DFT results

Experimentally, ScNbO4 (P2/c) has an optical gap of 4.8 eV (from a fit with excitons, not a Tauc plot, at room temperature, by diffuse reflectance, on a powder). Calculations on Li substituting for Sc in wolframite-type ScNbO4 (P2/c) (1 in 8) with MS-PBEl yield a calculated width of the largest electronic gap close to EF of 3.129 eV and a calculated electronic gap between occupied and empty levels of 0.637 eV.
Calculations on the H_{O} defect (5-fold site) in calcium metagermanate perovskite (Pnma) (8.33% H substitution) with HSE06 yield a calculated width of the largest electronic gap close to EF of 3.091 eV and a calculated electronic gap between occupied and empty levels of 0.000 eV.